DFT results

N12 run on tetragonal PdPtAgGa [I4/mmm] finished: energy of formation = -0.50 eV per atom
PBEsol+U run on tetragonal Ca2Mn3As2O2 [I-4m2] finished: density of states within about 0.2 eV of the Fermi level = 0.183 states/eV per atom, spin polarisation near the Fermi level = -3.00 %, largest spin moment on one atom = 4.443 μB
r2SCAN run on rhombohedral Cd4BeTe5 [R3m], +2% uniaxial strain parallel to [0001] (remark: without LO-TO splitting) finished: top optical phonon = 450 cm⁻¹
r2SCAN run on CsGaPH [P3m1] finished: mean electron mass = 0.17 electron masses
OFR2 run on orthorhombic Cu2NiSiSe4 [Fmm2] finished: calculated band gap = 0.00 eV
PET-OMAD-S (machine-learned potential) run on tetragonal La2Ru2GeSi [P4mm], under an applied pressure of 6 GPa (remark: without LO-TO splitting) finished: top optical phonon = 360 cm⁻¹
PET-OMAD-S+D3(BJ) (machine-learned potential) run on cubic Na3AsSe4 [I-43m] finished: bulk modulus = 27 GPa
DD-RSH-CAM run on trigonal RbAg3Te2 [P-3m1] finished: calculated band gap = 3.11 eV
HSE06 run on monoclinic Fr2CuAgS3O [Cm] finished: energy of formation = -0.52 eV per atom
HSE06 run on tetragonal CdZnGe2Sb4 [I-4], with the lattice vectors of CdZnSn2Sb4 finished: calculated band gap = 0.00 eV
HSE06 run on rhombohedral Ca2PdZn3 [R-3m] finished: density of states within about 0.2 eV of the Fermi level = 0.483 states/eV per atom
r2SCAN run on orthorhombic CaAg2 [Imma] finished: lattice constant a = 4.678 Å, lattice constant b = 7.284 Å, lattice constant c = 8.115 Å, density = 6.146 g/cm³, mean distance to the nearest neighbour = 2.902 Å, shortest distance from Ag to its first shell of neighbours = 2.738 Å [measured: a = 4.68, b = 7.26, c = 8.14 Å (diffraction, on the paper's own axes)]
WC run on tetragonal MgC2 (magnesium dicarbide) [P4_2/mnm], +1.6% (110) biaxial strain finished: calculated band gap = 2.56 eV
r2SCAN run on LiCaAs [P63/mmc] finished: volume = 20.7 Å³ per atom
BEEF-vdW run on tetragonal ZrRhAu2 [P4/mmm] finished: density of states within about 0.2 eV of the Fermi level = 1.204 states/eV per atom, mean Fermi velocity = 2.040 10⁵ m/s
HISS run on orthorhombic Hf2TaSn [Cmcm] finished: density of states within about 0.2 eV of the Fermi level = 0.617 states/eV per atom